Simulation summary

SnVS4 (space group P-3m1, No. 164), -2% uniaxial strain along [1-100] by PBE+D3(BJ) (remark: doubtful) -> density of states within about 0.2 eV of the Fermi level 0.261 states/eV per atom, spin polarisation near the Fermi level 91.43 %
rock-salt ScN (space group Fm-3m), -3% biaxial strain in the (001) plane by PBE -> volume 11 Å³/atom; vs lab value: unstrained ScN (Fm-3m): volume = 11.39 Å³/atom (diffraction)